First-principles data

With MACE-MPA-0 (machine-learned potential), we obtain for MgCd2ZnO4 (Amm2, no. 38) (ε_biax = -2.4% in the (001) plane) a ΔE vs. the undeformed cell of 4.097 meV/atom and a mean in-plane stress σ∥ (positive = tensile) of -1.919 GPa.

Calculations on aluminum antimonide (AlSb) (Pmmn, no. 59) with SevenNet-0 (machine-learned potential) (remark: without LO-TO splitting) yield a top zone-centre optical mode of 180 1/cm. When AlSb (F-43m) is measured, the highest zone-centre phonon is 319 cm⁻¹ (infrared reststrahlen reflectivity).